Calculated properties

Calculations on TaNb5C6 [R32] (-0.5% biaxial strain in the (0001) plane) with DFT-PBEsol yield a mean density of states in a window of roughly ±0.4 eV centred on E_F of 0.420 states/eV per atom, a strain energy of 1.218 meV per atom and a ⟨σ_∥⟩ (tension positive) of -2.909 GPa.
With rev-vdW-DF2, we obtain for monoclinic HfZrTiTe6 [Cm, No. 8] (uniaxial strain ε = +1% along [010]) a calculated energy gap of 0.00 eV.
Calculations on orthorhombic ordered GaP0.2As0.8 [Imm2, No. 44] with DFT-PBEsol yield a ΔE_f of -0.33 eV/atom.
With DFT-r2SCAN, we obtain for trigonal Ac2SeTeF2 [P-3m1, No. 164] a hole effective mass m_h* harmonically averaged over directions of 0.545 m_e, a polycrystalline shear modulus in the Voigt-Reuss-Hill approximation of 40.83 GPa, an isotropic Young's modulus in the Voigt–Reuss–Hill (VRH) scheme of 103.3 GPa, a C11 of 142.0 GPa and a C12 of 62.57 GPa.
Calculations on monoclinic Y2ScInN4 [C2/m, No. 12] with DFT-PBEsol yield a ΔE_f of -1.39 eV/atom.
Calculations on tetragonal VZn5Ag2 [I4/mmm, No. 139] with DFT-r2SCAN yield a volumetric mass density of 8.333 g/cm³, a mean NN distance of 2.684 angstrom, a cell length a of 3.888 angstrom, a unit-cell parameter c of 15.65 angstrom and an average Zn-site bond length (12 nearest neighbors) of 2.748 angstrom.
With HISS, we obtain for orthorhombic Ta6W5Nb [Immm, No. 71] (ε_biax = -1.5% in the (001) plane, all other strains zero) a calculated energy gap of 0.00 eV.
Calculations on Ca2Ir4ZnSi3 [P-4m2] with optB88-vdW (remark: doubtful: it includes the strain energy of another functional's geometry) yield a ΔE_f of -0.81 eV/atom.
With DFT-r2SCAN, we obtain for monoclinic AgCu2Sn4 [C2/m, No. 12] (with the lattice vectors of NiCu2Sn4) a Θ_D (elastic) of 227.9 K.
With r2SCAN+rVV10, we obtain for monoclinic C10H24N2NiO6 [C2, No. 5] (under 2 GPa pressure) a maximum first-shell Ni–neighbour separation r_max of 2.070 angstrom.
Calculations on rhombohedral Sn7S5Se2 [R-3m, No. 166] with DFT-PBEsol yield a volume of 24.4 Å^3/atom.
Calculations on TaOsAgO6 [P312] (+1% biaxial strain in the (0001) plane) with DFT-HSE06 yield a calculated energy gap of 0.00 eV.
Calculations on tetragonal CaPtN [P42/mmc, No. 131] (with the lattice vectors of BaPtN) with r2SCAN-L yield a mean density of states in a window of roughly ±0.2 eV centred on E_F of 0.336 states/eV per atom.
With DFT-PBEsol, we obtain for ScAg2BiS4 [P2/m] (remark: without LO-TO splitting) a highest phonon wavenumber at q = 0 (without LO–TO splitting) of 271 cm-1.
Calculations on CuAu-ordered CuInS2 [P-4m2, No. 115] (uniaxial strain ε = -1% along [110]) with rMS-RPBEl (remark: doubtful: the gap is so narrow that the bands may be crossed or inverted) yield a calculated lowest direct bandgap of 0.138 eV. Measurements on unstrained CuInS2 (I-42d) find a band gap of 1.5 eV (optical absorption and thermoreflectance).
With N12, we obtain for trigonal MnAs2O6 [P-31m, No. 162] a ΔE_f of -1.28 eV/atom.
Calculations on trigonal Cd4SnSiO8 [P3m1, No. 156] with DFT-r2SCAN yield a m_e* of 0.26 m_e.
With DFT-PBEsol, we obtain for cubic Pt7Ge [Fm-3m, No. 225] (uniaxial strain ε = -1% along [110]) a mean density of states in a window of roughly ±0.2 eV centred on E_F of 1.066 states/eV per atom, a strain energy of 0.923 meV per atom and a uniaxial stress (tension positive) of -1.942 GPa.
With DFT-PBEsol, we obtain for α-Li3N (-1.2% biaxial strain parallel to (0001)) a volume of 10.6 Å^3/atom. As measured, unstrained Li3N (P6/mmm) has a volume of 11.36 Å³/atom (diffraction).
Calculations on tetragonal UAsSe [I4/mmm, No. 139] with DFT-PBEsol yield a volumetric mass density of 10.42 g/cm³, a mean NN distance of 2.860 angstrom, a cell length a of 3.939 angstrom, a unit-cell parameter c of 16.10 angstrom and an average Se-site bond length (5 nearest neighbors) of 2.906 angstrom. Experimentally, UAsSe (PbFCl type, P4/nmm) has a density of 9.831 g/cm³ (X-ray diffraction).
Calculations on orthorhombic Y2Ni3 [Cmce, No. 64] (with the lattice vectors of Sc2Ni3) with DFT-HSE06 yield a Θ_D (elastic) of 324.6 K.
Calculations on trigonal ordered Rb0.5Na2.5As [P3m1, No. 156] with BEEF-vdW yield a volume of 30.1 Å^3/atom.
Calculations on tetragonal Ti5Co3 [P4/mmm, No. 123] with PBEsol+DMFT yield a calculated energy gap of 0.00 eV.
Calculations on cubic Mn3Sn [Pm-3n, No. 223] with PBEsol+SOC (remark: not the ground state) yield a mean density of states in a window of roughly ±0.2 eV centred on E_F of 0.900 states/eV per atom, a max. atomic spin moment m_s of 3.385 Bohr magnetons and a maximum absolute site-resolved orbital moment m_orb of 0.012 Bohr magnetons. Experimentally, Mn3Sn (hexagonal, AB-stacked breathing kagome, P63/mmc) has an ordered moment of 3 μB (for Mn, neutron diffraction).